Computed values

compound & space group & system & method & result & measured \\
\hline
Al$_{2}$SeS & P-6m2 & same cell size and shape as Ga$_{2}$SeS & PBE+D3(BJ) & mean distance to the nearest neighbour 2.392 Å; mean distance from the Al site to its 4 nearest neighbours 2.433 Å & - \\
Co$_{3}$Cu$_{2}$ & P-3m1 & +3.6% uniaxial deformation along [0001], cell otherwise fixed & PBEsol & mean distance to the nearest neighbour 2.457 Å; shortest distance from Co to its first shell of neighbours 2.441 Å; longest distance from Co to its first shell of neighbours 2.595 Å & - \\
TiCrO$_{3}$F$_{2}$ & Cmcm & - & PBE+U & volume 13.9 Å³/atom & - \\
delafossite CuRhO$_{2}$ & - & - & PBEsol & volume 11.5 Å³/atom & volume 11.71 Å³/atom (diffraction) \\
ScAl$_{3}$N$_{4}$ & P3m1 & - & PBEsol & density 3.325 g/cm³; mean distance to the nearest neighbour 1.916 Å; lattice constant a 3.199 Å; lattice constant c 10.25 Å; mean distance from the Al site to its 4 nearest neighbours 1.920 Å & - \\
beta-LiPb & Pm-3m & -3.6% [110] uniaxial strain & revPBE & density of states within about 0.2 eV of the Fermi level 0.371 states/eV per atom; mean Fermi velocity 12.87 10⁵ m/s; energy relative to the unstrained cell 3.423 meV/atom; uniaxial stress, positive in tension -1.646 GPa & - \\
hexagonal diamond Si & P6$_{3}$/mmc & +2.4% uniaxial deformation along [0001], cell otherwise fixed & rSCAN & hole mass (harmonic mean over directions) 0.258 m_e; energy relative to the unstrained cell 7.852 meV/atom; uniaxial stress, positive in tension 5.124 GPa & unstrained Si (phase not stated): hole mass 0.16 m_e (lowest hole mass) \\
La11Co4In9 & Cmmm & - & PBE & volume 27.2 Å³/atom & - \\